Calculated properties

At the DFT (PBEsol) level, L12 Pd3Sn shows an incompressibility of 180 GPa.
At the DFT (r2SCAN) level, B2 AuZn shows a DOS near E_F (about ±0.2 eV) of 0.228 states/eV per atom, an avg. Fermi velocity v_F of 15.26 10⁵ m/s, a directionally averaged bare plasma frequency of 9.643 eV and an orientation-averaged ρλ product of 8.311 10⁻¹⁶ Ω m².
According to DFT (r2SCAN), Au [Fm-3m] (+1% biaxial strain in the (001) plane) has a DOS near E_F (about ±0.2 eV) of 0.270 states/eV per atom, an avg. Fermi velocity v_F of 14.29 10⁵ m/s, a directionally averaged bare plasma frequency of 9.096 eV, an unscreened plasma energy in the basal plane of 9.100 eV, a bare c-axis plasma frequency ω_p,c of 9.087 eV and an orientation-averaged ρλ product of 8.573 10⁻¹⁶ Ω m². In experiments on unstrained Au (Fm-3m), the plasma energy is 9.1 eV (Drude plasma energy), the plasma energy is 9 eV and the plasma energy is 9 eV (Drude, interband term separate).
According to DFT (PBEsol), Li2O [Fm-3m] has an electron effective mass m* of 0.51 m₀.
According to PET-OMAD-S (machine-learned potential), Ti2Sn [P63/mmc] has a volume per atom of 18 A^3/atom. Experimentally, it has a volume of 17.81 Å³/atom (diffraction).
According to PET-OMAD-S (machine-learned potential), Heusler NbRu2Al (remark: without LO-TO splitting) has a top zone-centre optical mode of 306 1/cm.
According to bond-order (force field), cubic ZnTe has a volume per atom of 27 A^3/atom. When ZnTe (F-43m) is measured, the volume is 28.22 Å³/atom (diffraction).
According to PBEsol+D3, KZnSb [P-6m2, hexagonal] (+4.5% equibiaxial strain in (0001), other strain components zero) has a calculated VBM–CBM gap of 0.0 eV.